Calculated properties

| compound | space group | case | functional | remark | mean atomic volume [Å^3/atom] | experimental value |
|---|---|---|---|---|---|---|
| GeSiCSn | P3m1, trigonal | - | PBEsol | - | 18.4 | - |
| rhombohedral barium metatitanate | - | -1% uniaxial strain along [0001] | rigid-ion Morse (force field) | doubtful | 12.7 | unstrained BaTiO3 (R3m): volume = 12.84 Å³/atom (diffraction) |
| SnGe₄Se₅ | R3m, rhombohedral | - | revPBE | - | 26.5 | - |
| KAgBr2 | P-3m1 | - | PBE | - | 30.5 | - |
| KLiTe | P4/nmm | -1.5% biaxial strain in the (001) plane | LDA | - | 27.0 | unstrained KLiTe (P4/nmm): volume = 30.12 Å³/atom (diffraction) |
| SiSn | P6₃mc, hexagonal | - | LDA | - | 25.9 | - |
| cadmium mercury zinc sulfide CdHgZn₂S₄ | P3m1, trigonal | at 6 GPa | Stillinger-Weber (force field) | - | 20.8 | - |
| zinc-blende aluminium nitride | - | - | LDA | - | 10.2 | AlN (P63mc): volume = 10.43 Å³/atom (diffraction) |